Simulation summary

With GGA-PBE, we obtain for BiSbS3 in C2 a volume of 28.9 Å³/atom.

With GGA-PBEsol, we obtain for tetragonal RuIrGeSi in P4mm, tetragonal a volume of 13.4 Å³/atom.

Calculations on PtPd2Ni3Si3 in Pm (+2% biaxial strain in the (001) plane) with GGA-PBE yield a volume of 13.4 Å³/atom.

Calculations on LiAg3Cl4 in P-43m (-1% biaxial strain in the (001) plane) with GGA-PBE yield a volume of 25.8 Å³/atom.

Calculations on monoclinic Ga6AlN7 in C2/m, monoclinic with GFN1-xTB (tight binding) yield a volume of 11.0 Å³/atom.

Calculations on hexagonal CsTiBr3 in P63/mmc, hexagonal (uniaxial strain ∥ [1-100]: +2%) with MACE-MPA-0 (machine-learned potential) yield a volume of 34.6 Å³/atom. Experiment gives unstrained CsTiBr3 (P63/mmc) a volume of 32.27 Å³/atom (diffraction).

Calculations on cuprite dicopper oxide (uniaxial strain ∥ [110]: -2%) with MACE-MPA-0 (machine-learned potential) yield a volume of 13.2 Å³/atom. Experimentally, unstrained Cu2O (Pn-3m) has a volume of 12.97 Å³/atom (diffraction).

With GGA-PBE, we obtain for orthorhombic CaNi2Cd3 in Cmcm, orthorhombic a volume of 19.6 Å³/atom.

With PET-MAD-S 1.6 (machine-learned potential), we obtain for cubic C (carbon) in Fd-3m, cubic a volume of 5.6 Å³/atom. When it is measured, the volume is 5.67 Å³/atom (283 K, diffraction).

With PET-OMAD-S (machine-learned potential), we obtain for zincblende beryllium selenide in F-43m, cubic (uniaxial strain ∥ [110]: +1%) a volume of 17.0 Å³/atom.

Calculations on orthorhombic Cu4PdNiSn2 in Pmm2, orthorhombic (-2% biaxial strain parallel to (001)) with MACE-MPA-0 (machine-learned potential) yield a volume of 14.2 Å³/atom.

Calculations on monoclinic TaNb2W3C5 in Cm, monoclinic (-2% biaxial strain parallel to (010)) with GGA-PBEsol yield a volume of 11.1 Å³/atom.

With SCAN, we obtain for rhombohedral Zn2SeTe in R3m, rhombohedral a volume of 25.3 Å³/atom.

Calculations on tetragonal Mg3Zn2O5 in I4/mmm, tetragonal with DFT-LDA yield a volume of 9.4 Å³/atom.

Calculations on monoclinic Rb2InFeO4 in P21/m, monoclinic with PBE+U yield a volume of 18.7 Å³/atom.

Calculations on orthorhombic NbZr2CN2 in Immm, orthorhombic with GGA-PBEsol yield a volume of 11.7 Å³/atom.

Calculations on trigonal HgBe2STe2 in P3m1, trigonal with PET-OMat-S (machine-learned potential) yield a volume of 23.7 Å³/atom.

Calculations on rutile stannic oxide (relaxed from Imma) with MACE-MPA-0 (machine-learned potential) yield a volume of 12.5 Å³/atom. Measurements on SnO2 (P42/mnm) find a volume of 11.91 Å³/atom (diffraction).

With PBE+U+D3(BJ)-ATM, we obtain for tetragonal ZnSn3O4 in I4mm, tetragonal (uniaxial strain ∥ [001]: -1%) a volume of 17.1 Å³/atom.

Calculations on β-Fe2PO5 (uniaxial strain ∥ [001]: -0.8%) with MACE-MPA-0 (machine-learned potential) yield a volume of 11.6 Å³/atom. In experiments on unstrained Fe2PO5 (I41/amd), the volume is 11.13 Å³/atom (17 K, diffraction).

With GGA-PBE, we obtain for tetragonal GeZr3O8 in I4/mmm, tetragonal a volume of 10.8 Å³/atom. In the lab, GeZr3O8 (I-42m) shows a volume of 10.91 Å³/atom (diffraction).

Calculations on orthorhombic GeTeO4 in Cmmm, orthorhombic with GGA-PBEsol yield a volume of 11.9 Å³/atom.

Calculations on orthorhombic TiCr3N2 in Imm2, orthorhombic with GGA-PBEsol yield a volume of 10.0 Å³/atom.

Calculations on trigonal Na3LiS4 in P-3m1, trigonal with PET-MAD-S 1.6+D3(BJ) (machine-learned potential) yield a volume of 19.8 Å³/atom.

With GGA-PBE, we obtain for orthorhombic YHfCoNi in Pmc21, orthorhombic (uniaxial strain ∥ [100]: +0.8%) a volume of 17.8 Å³/atom.

Calculations on rhombohedral Hf3TiV8 in R3m, rhombohedral with GGA-PBE yield a volume of 16.0 Å³/atom.

With PET-MAD-S 1.6 (machine-learned potential), we obtain for tetragonal CaPbTe2 in P4/mmm, tetragonal (+0.8% biaxial strain parallel to (001)) a volume of 34.2 Å³/atom.

With MACE-MPA-0 (machine-learned potential), we obtain for monoclinic Zn2Ge2AsP3 in C2, monoclinic (external pressure of 1.5 GPa) a volume of 20.8 Å³/atom.

With DFT-LDA, we obtain for rhombohedral NaKTaNbO6 in R3, rhombohedral a volume of 12.1 Å³/atom.

Calculations on orthorhombic PtAg6CuAl8 in Pmmm, orthorhombic with EAM (force field) (remark: doubtful: it relaxed to a cell whose proportions differ from the given one's by over 8%) yield a volume of 16.2 Å³/atom.

With DFT-LDA, we obtain for hexagonal GaBi (gallium bismuthide) in P63/mmc, hexagonal a volume of 24.9 Å³/atom.

With GGA-PBE, we obtain for Fe2PtNi9 in P4/mmm (-1% uniaxial strain along [100]) a volume of 11.4 Å³/atom.